Simulation summary

Compound  Symmetry  Method  Mean atomic volume [A^3/atom]  observed
Se  #152  PBE+D3  26  volume 26.10 Å³/atom (diffraction)
KCr3F10  #43  PBE+U  15  -